Computed values

According to PBEsol, monoclinic ordered GeSe₀.₂₅S₀.₂₅Te₀.₅ [P2/m] has a heat of formation of -0.15 eV per atom.
According to PBE, an ultrathin sheet of ordered MoSe₀.₅S₁.₅ (-0.8% biaxial strain in its plane) has an average electron effective mass of 0.53 m₀.
According to PBE0@PBE, trigonal LaLuO₃ [P3m1] (remark: doubtful: the k-points may have missed a band edge, or a crossing of bands) has a calculated band gap of 6.80 eV. In the lab, LaLuO3 (Pnma) shows an optical gap of 5.6 eV (at an unstated temperature, on a single crystal).
At the optB86b-vdW level, MoVS4 [P-3m1] shows a N(E) within ~0.4 eV of E_F of 0.305 states/eV per atom, a spin polarization near E_F of -14.45 % and a maximum atom-resolved spin moment of 0.643 Bohr magnetons.
According to HSE06, tetragonal AuBr [I4₁/amd] (at 6 GPa) has a calculated band gap of 1.23 eV.
At the PW91 level, tetragonal In₄NP₂Sb [P4̄m2] (remark: doubtful) shows a N(E) within ~0.2 eV of E_F of 0.081 states/eV per atom.
According to PBE, Tb2Cr3Ru [Ama2] has an average volume per atom of 17.8 Å³/atom.
According to PBEsol, SrBiSbO6 [P312] (at 5 GPa) has an ε(0) of 10.0.